DFT results

Sc₅Ge₃ [P6₃/mcm, #193], tantalum-on-germanium substitution (Ta_Ge), 1 out of 12 by DFT-r2SCAN -> lattice constant a 7.953 Å, lattice constant c 5.903 Å, mean distance from the doped site to its 11 nearest neighbours 2.947 Å, change in volume per atom 0.804 %
Zr₂TiVC₄ [R3m, #160] by DFT-r2SCAN -> lattice constant a 3.178 Å, lattice constant c 30.91 Å
epsilon-FeSi [P2₁3, #198], scandium-on-iron substitution (Sc_Fe), 1 out of 32 by DFT-r2SCAN (remark: doubtful: the cells may be in different spin or electronic states, so their differences needn't come from the stated change) -> lattice constant a 4.459 Å, mean distance from the doped site to its 13 nearest neighbours 2.623 Å, change in volume per atom 3.842 %
lacunar spinel Mo₄GaS₈ [F4̄3m, #216], selenium-on-sulfur substitution (Se_S) (3-fold site), Se doping level: 12.5% by DFT-r2SCAN -> lattice constant a 9.823 Å, mean distance from the doped site to its 3 nearest neighbours 2.456 Å, change in volume per atom 1.264 %
modified spinel Zn₂SiO₄, indium-on-zinc substitution (In_Zn) (site 2 of 3), 1 out of 8 by DFT-r2SCAN -> lattice constant a 5.806 Å, lattice constant b 11.62 Å, lattice constant c 8.582 Å, mean distance from the doped site to its 6 nearest neighbours 2.202 Å, change in volume per atom 4.640 %
β-Ca₃N₂ by DFT-r2SCAN -> lattice constant a 6.160 Å, lattice constant c 16.52 Å [observed: a = 6.199, c = 16.63 Å]
PdAu₄Al [Amm2, #38] by DFT-r2SCAN -> lattice constant a 4.106 Å, lattice constant b 4.022 Å, lattice constant c 11.98 Å
Ca₂NbN₃ [Cmc2₁, #36] by DFT-r2SCAN -> lattice constant a 11.35 Å, lattice constant b 6.727 Å, lattice constant c 5.075 Å
Co₃Cu [P6̄m2, #187], aluminum-on-cobalt substitution (Al_Co) (site 2 of 4), Al doping level: 4.17% by DFT-PBEsol -> lattice constant a 2.465 Å, lattice constant c 16.26 Å, mean distance from the doped site to its 12 nearest neighbours 2.471 Å, change in volume per atom 0.727 %
NpIn₃ [Pm3̄m, #221], zirconium-on-neptunium substitution (Zr_Np), 1 out of 8 by DFT-PBEsol -> lattice constant a 4.534 Å, mean distance from the doped site to its 12 nearest neighbours 3.188 Å, change in volume per atom -0.929 %
BaCaAu2 [P4/mmm], Zr substituting for Ca, 1 in 8 by DFT-r2SCAN -> lattice constant a 3.794 Å, lattice constant c 7.544 Å, mean distance from the doped site to its 8 nearest neighbours 2.895 Å, change in volume per atom -0.860 %
Sc₂Au₂Zn₃ [C2/m, #12] by DFT-r2SCAN -> lattice constant a 9.472 Å, lattice constant b 4.339 Å, lattice constant c 6.368 Å
perovskite YTiO₃, nitrogen-on-oxygen substitution (N_O) (4-fold site), 1 out of 24 by DFT-r2SCAN -> lattice constant a 5.672 Å, lattice constant b 7.636 Å, lattice constant c 5.307 Å, mean distance from the doped site to its 4 nearest neighbours 2.124 Å, change in volume per atom -0.087 %
HfTaS₂Te₂ [P3m1, #156], fluorine-on-sulfur substitution (F_S) (next to 3 Ta), 1 out of 8 by r²SCAN+D3(BJ) -> lattice constant a 3.653 Å, lattice constant c 12.79 Å, change in volume per atom 0.027 %
BaSnS₃ [Pm3̄m, #221] by DFT-r2SCAN -> lattice constant a 5.044 Å, density 4.558 g/cm³, mean distance to the nearest neighbour 2.731 Å, mean distance from S to its 2 nearest neighbours 2.522 Å [observed: BaSnS3 (monoclinic): density = 4.14 g/cm³ (experimental)]
Pd₂Ge [P31m, #157], indium-on-germanium substitution (In_Ge) (site 1 of 2), 1 out of 9 by DFT-r2SCAN -> lattice constant a 6.771 Å, lattice constant c 3.472 Å, mean distance from the doped site to its 9 nearest neighbours 2.657 Å, change in volume per atom 1.882 %